First-principles data

[HSE06] In3V3N8 (space group P-6): theoretical smallest valence-to-conduction band gap at the same k-point = 1.701 eV
[r2SCAN] Ti2WNbRu4 (space group Pmmm): V/N = 15 Å3/atom
[optB88-vdW] WSeTe (space group Pm), -1% biaxial strain in the (001) plane: density of electronic states g(E) within roughly 0.4 eV on either side of the Fermi level = 0.273 states/eV per atom, E(ε) − E(0) = 2.613 meV per atom, average in-plane stress (tensile positive) = -1.837 GPa
[PBEsol] Rh2NiCu2 (space group Immm): E_form = 0.1 eV/atom
[SevenNet-0+D3(BJ) (machine-learned potential)] Zn4SeS3 (space group P-43m), under 10 GPa: V/N = 18 Å3/atom
[GFN1-xTB (tight binding)] W3MoS8 (space group P-6m2), under 1.5 GPa: theoretical electronic band gap = 0.9 eV; vs expt.: Mo0.25W0.75S2 (alloy, P63/mmc): band gap 2.27 eV (1 layer, 300 K, scanning tunnelling spectroscopy)
[PBE] boron subarsenide (B6As): theoretical density = 3.563 g/cc, average nearest-neighbour interatomic distance = 1.790 Å, cell length a = 6.154 Å, cell length c = 11.92 Å, average distance from the As site to its 3 nearest neighbors = 2.006 Å; vs expt.: density 3.58 g/cm³ (rhombohedral), a = 6.142, c = 11.892 Å (hexagonal)
[PET-OMat-S (machine-learned potential)] CePrH4 (space group R-3m): lowest Γ-point phonon frequency excluding acoustic modes (imaginary reported as negative) = 82.12 cm^-1